{"formula": "Co2PdPt", "sg": "P4/nmm, no. 129", "xc": "EAM (force field)", "elastic constant C44 [GPa]": 93.55, "ν (Hill average)": 0.363, "longitudinal wave velocity of the polycrystalline aggregate [km s⁻¹]": 4.586, "transverse sound velocity vt of the polycrystalline aggregate [km s⁻¹]": 2.126, "Debye temperature (elastic) [K]": 303.9}
{"formula": "Co2CuZr3", "sg": "P4/mmm, no. 123", "xc": "optB88-vdW", "mean density of states in a window of roughly ±0.2 eV centred on EF [states/eV per atom]": 1.019}
{"formula": "HgSSe3Zn3", "sg": "Cm, no. 8", "case": "(001) in-plane biaxial strain of -1.2%", "xc": "DFT (r2SCAN)", "longest Zn–neighbour distance in the first coordination sphere [Å]": 2.476, "out-of-plane strain ε⊥ for the (001) orientation [%]": 1.318}
{"formula": "Li2RaSe4Ti", "sg": "I-42m, no. 121", "xc": "sX-LDA", "computed lowest direct bandgap [eV]": 2.487, "directional harmonic mean hole mass ⟨1/mh*⟩⁻¹ [m_0]": 0.700}
{"formula": "V4Mo3Rh", "sg": "P4/mmm", "xc": "DFT (r2SCAN)", "V/N [Å³ per atom]": 14.2}
{"formula": "ZrS", "sg": "P4/nmm", "case": "+2% uniaxial strain along [100], other dimensions held", "xc": "hybrid DFT (HSE06)", "mean density of states in a window of roughly ±0.2 eV centred on EF [states/eV per atom]": 0.490, "mean Fermi velocity ⟨vF⟩ [10⁵ m/s]": 5.988}
{"formula": "MnOs4Co2Pd", "sg": "I4/mmm", "xc": "DFT (r2SCAN)", "remark": "doubtful: it relaxed to a cell whose proportions differ from the given one's by over 8%", "enthalpy of formation [eV atom⁻¹]": 0.41}
{"formula": "MgHfNi4", "sg": "F-43m", "xc": "DFT (r2SCAN)", "ν (Hill average)": 0.300, "longitudinal wave velocity of the polycrystalline aggregate [km s⁻¹]": 5.457, "transverse sound velocity vt of the polycrystalline aggregate [km s⁻¹]": 2.917, "Debye temperature (elastic) [K]": 412.8}
{"formula": "NiPd2Si8Ti5", "sg": "Pm, no. 6", "case": "(001) in-plane biaxial strain of +2%", "xc": "PET-OMat-S (machine-learned potential)", "V/N [Å³ per atom]": 14.9}
{"formula": "Hf3FeIr2", "sg": "P4/mmm", "case": "-1.2% biaxial strain in the (001) plane", "xc": "DFT-LDA", "remark": "doubtful", "magnetic moment per atom [μB/atom]": 0.14}
{"formula": "As4BGaIn2", "sg": "I-42m, no. 121", "xc": "DFT (r2SCAN)", "Debye temperature (elastic) [K]": 323.9}
{"formula": "Sc4HfTaCo6", "sg": "I4/mmm", "xc": "DFT (PBEsol)", "transverse sound velocity vt of the polycrystalline aggregate [km s⁻¹]": 2.714, "Debye temperature (elastic) [K]": 368.9}
{"formula": "NaCl-type cadmium selenide", "case": "+5.4% shear deformation between [110] and [001]", "xc": "DFT (PBEsol)", "mean density of states in a window of roughly ±0.2 eV centred on EF [states/eV per atom]": 0.277, "mean Fermi velocity ⟨vF⟩ [10⁵ m/s]": 4.252, "E_strain [meV atom⁻¹]": 5.015, "shear stress τ [GPa]": 1.402}
{"formula": "C2CoFeNi4Zn2", "sg": "I4/mmm, no. 139", "xc": "rMS-RPBEl", "mean density of states in a window of roughly ±0.2 eV centred on EF [states/eV per atom]": 0.524}
{"formula": "perovskite KNiF3", "sg": "Pm-3m", "xc": "DFT (r2SCAN)", "unit-cell edge length a [Å]": 3.994, "D_calc [g/cc]": 4.035, "average nearest-neighbor distance ⟨dNN⟩ [Å]": 2.162, "experimental value": "a = 4.018 Å (cubic perovskite), density 3.978 g/cm³ (perovskite, 298 K, X-ray density, X-ray powder diffraction)"}
{"formula": "BiLuY", "sg": "P4/nmm, no. 129", "xc": "PET-OMAD-S (machine-learned potential)", "V/N [Å³ per atom]": 27.7}
{"formula": "HI3Si", "sg": "P6_3, no. 173", "case": "P = 2 GPa", "xc": "DD-r²SCANH+SOC", "computed lowest direct bandgap [eV]": 4.869}
{"formula": "As2BaO11Ta2", "sg": "R-3m, no. 166", "xc": "DFT (PBEsol)", "K0 [GPa]": 82}
{"formula": "Co3CuMoTa", "sg": "R3m, no. 160", "xc": "DFT-LDA", "mean density of states in a window of roughly ±0.2 eV centred on EF [states/eV per atom]": 1.405, "maximum site-projected spin moment [μB]": 0.000}
{"formula": "GeNi3S2", "sg": "P6_3/mmc, no. 194", "xc": "rev-vdW-DF2", "V/N [Å³ per atom]": 15.1}
{"formula": "Au2BaSe4V", "sg": "I222, no. 23", "case": "ISPIN = 1", "xc": "DFT (PBEsol)", "unit-cell edge length a [Å]": 6.373, "b-axis lattice constant [Å]": 7.911, "cell length c [Å]": 8.206, "D_calc [g/cc]": 7.210, "average nearest-neighbor distance ⟨dNN⟩ [Å]": 2.486}
{"formula": "NiO6SeSr", "sg": "P312, no. 149", "xc": "MACE-MPA-0+D3(BJ) (machine-learned potential)", "V/N [Å³ per atom]": 12.5}
{"formula": "AlBBaF2O3", "sg": "P6_3/m, no. 176", "case": "P = 8 GPa", "xc": "DFT (r2SCAN)", "electron effective mass [m_0]": 0.96}
{"formula": "Ca3GeO", "sg": "Imma, no. 74", "case": "uniaxial strain ∥ [010]: +1.5%", "xc": "r²SCAN50", "computed lowest direct bandgap [eV]": 2.354, "experimental value": "unstrained Ca3GeO (Imma): band gap 0.8 eV (powder, diffuse reflectance)"}
{"formula": "Pd2Ti", "sg": "I4/mmm, no. 139", "case": "P = 5 GPa", "xc": "OFR2", "mean density of states in a window of roughly ±0.2 eV centred on EF [states/eV per atom]": 0.660, "mean Fermi velocity ⟨vF⟩ [10⁵ m/s]": 3.376}
{"formula": "Ag2BiLiSe4", "sg": "I-4, no. 82", "xc": "DFT-LDA", "remark": "doubtful: it includes the strain energy of another functional's geometry", "enthalpy of formation [eV atom⁻¹]": -0.20}
{"formula": "CoIn2NiSn2", "sg": "R3m, no. 160", "xc": "PET-MAD-S 1.6 (machine-learned potential)", "V/N [Å³ per atom]": 19.3}
{"formula": "S4Se4Sn3Ti", "sg": "P2/m, no. 10", "xc": "r²SCAN+D3(BJ)", "enthalpy of formation [eV atom⁻¹]": -0.70}
{"formula": "Hg2S2SnTe", "sg": "P3m1, no. 156", "xc": "DFT (r2SCAN)", "computed E_gap [eV]": 0.00}
{"formula": "Cd3MnS3Se", "sg": "Amm2, no. 38", "case": "(001) in-plane biaxial strain of +2%", "xc": "MACE-MPA-0 (machine-learned potential)", "E_strain [meV atom⁻¹]": 2.381, "half-trace of the in-plane stress tensor (compression negative) [GPa]": 0.726}
{"formula": "Ag2LiNbSe4", "sg": "P-42m, no. 111", "xc": "DFT (r2SCAN)", "K0 [GPa]": 17}
{"formula": "phosphorus pentachloride", "sg": "P2_1/c, no. 14", "xc": "optPBE-vdW", "computed E_gap [eV]": 2.36}